Calculated properties

We ran HSE06@PBE on the HfS4Zr(010) surface (space group P2_1/c) (6.3 Å film) and found that its calculated minimum direct band gap is 3.278 eV. We ran HSE03 on wurtzite AlN and found that its calculated band-gap energy is 5.16 eV. In experiments on it, the band gap is 6.1 eV. We ran WC on OSYb2 (space group P4/mmm) (remark: doubtful: it includes the strain energy of another functional's geometry) and found that its energy relative to the composition-weighted average of YbO and YbS in their Fm-3m forms is 232.8 meV per atom. We ran GGA-PBEsol on WRe2O9 (space group P4/mmm) and found that its density of states within about 0.4 eV of the Fermi energy is 0.157 states/eV per atom. We ran GGA-PBEsol on AgCu3Ni2Sn2 (space group Pm) and found that its cell parameter a is 5.354 Å, its lattice parameter b is 4.322 Å and its unit-cell parameter c is 5.466 Å. We ran GGA-PBE on the (001) surface of MoCrSiGe (space group P21) (4.8 Å film) (remark: doubtful) and found that its density of states within about 0.2 eV of the Fermi energy is 0.753 states/eV per atom. When As2Ga2InP (space group I-4m2) is calculated with PET-OMat-S (machine-learned potential), the incompressibility is 60 GPa. When Hf3N4Nb (space group C2/m) is calculated with GGA-PBE, the enthalpy of formation is -1.57 eV/atom. We ran SCAN on the zincblende AlSb(110) surface (8.8 Å film) and found that its calculated band-gap energy is 1.00 eV. Experiment gives bulk AlSb (zincblende, F-43m) a band gap of 1.58 eV (300 K). We ran HSEsol on the cubic HgTe(110) surface (space group F-43m) (11.5 Å film) and found that its calculated band-gap energy is 0.95 eV. Experimentally, bulk HgTe (F-43m) has a band gap of 0 eV (a semimetal, at an unstated temperature). We ran GGA-PBEsol on a film, in (001) orientation, of Al5Co (about 13 Å thick ({111} on the underlying cubic axes), with Ga for the outermost Al) and found that its calculated band-gap energy is 0.00 eV. We ran vdW-DF-C09 on Al4BaGe3SiZr (space group Pm) and found that its volume per atom is 21.4 Å³/atom. When an ultrathin sheet of MoS4W (space group Pmma) (2 layers) is calculated with rev-vdW-DF2, the ionization potential is 5.64 eV. When a neutral sulfur-site vacancy (V_S) in Mg2SSe (space group I-4m2) (32-atom cell, from the pure elements) is calculated with GGA-PBE, the E_f is 4.30 eV. We ran PBE+D3(BJ) on an ultrathin sheet of Sb2SeTe2 (space group Pm) (1 layer) and found that its calculated band-gap energy is 0.67 eV. As measured, bulk Sb2SeTe2 (R-3m) has a band gap of 0.34 eV (296 K, optical transmission). When the W(111) surface (space group Im-3m) (4.6 Å film) is calculated with GGA-PBE, the vacuum work function is 3.97 eV. Experiment gives it a work function of 4.47 eV (single crystal, (111) face, clean surface). When the (11-20) surface of L11 NiCu (space group R-3m) (7.4 Å film) is calculated with optB88-vdW, the density of states within about 0.2 eV of the Fermi energy is 1.243 states/eV per atom. When B substituting for Si (site 3 of 5) in Si5C4Ge (space group Cm) (1 in 15) is calculated with GGA-PBEsol, the cell parameter a is 10.72 Å, the lattice parameter b is 3.113 Å, the unit-cell parameter c is 7.983 Å, the mean dopant-site bond length (CN = 3) is 1.723 Å and the volumetric strain based on volume per atom is -2.367 %. When Ge3O8Sn (space group P2/m) is calculated with rigid-ion Morse (force field), the volume per atom is 10.0 Å³/atom. When the AlInO3(100) surface (space group C2/m) (18.9 Å film) is calculated with PBE0@PBE, the ionization potential is 8.19 eV. We ran r²SCAN on a neutral C interstitial in W2C (space group P-31m) (27-atom cell) and found that its maximum change in position of a host atom is 0.138 Å. When Al3InN4 (space group P6_3mc) is calculated with PET-OMat-S (machine-learned potential), the enthalpy of formation is -1.05 eV/atom. We ran PET-OMAD-S (machine-learned potential) on the Ca2GeSn(010) surface (space group Amm2) (4.6 Å film) and found that its surface energy is 0.73 J/m². When an ultrathin sheet of beta-ClNZr (1 layer) is calculated with SevenNet-l3i5+D3(BJ) (machine-learned potential), the energy of cleavage is 0.31 J/m². We ran HSE on Ba4KOSb3 (space group Fmmm) and found that its calculated largest gap near EF is 1.688 eV and its calculated energy separation between the highest filled and lowest empty states is 1.688 eV. We ran PBEsol+D3 on Ga2TeSe (space group P-6m2) and found that its enthalpy of formation is -0.42 eV/atom. We ran rev-vdW-DF2 on the GePt2Si(010) surface (space group Pmc2_1) (18.1 Å film) and found that its density of states within about 0.2 eV of the Fermi energy is 0.412 states/eV per atom. When AgAsO3 (space group C2/c) is calculated with SevenNet-0 (machine-learned potential), the volume per atom is 15.6 Å³/atom. Experimentally, AgAsO3 (Pca21) has a volume of 13.57 Å³/atom (diffraction). When Al3BP4 (space group P-43m) is calculated with DFT-LDA, the highest Γ-point phonon frequency of the simulation cell is 591.0 cm^-1 and the energy relative to the composition-weighted average of BP and AlP in their F-43m forms is 160.0 meV per atom. We ran AM05 on substitutional silicon on the gallium site (Si_Ga) in GaInSe2 (space group P4/mmm) (25% Si) and found that its density of states within about 0.4 eV of the Fermi energy is 0.361 states/eV per atom. We ran DFT-LDA on GaO3Y (space group R3c) and found that its enthalpy of formation is -3.01 eV/atom. We ran HSE on the orthorhombic NaO3Ta(001) surface (space group Pnma) (8.2 Å film) and found that its calculated band-gap energy is 3.82 eV. In the lab, bulk NaO3Ta (orthorhombic, Pnma) shows a band gap of 4.1 eV (direct).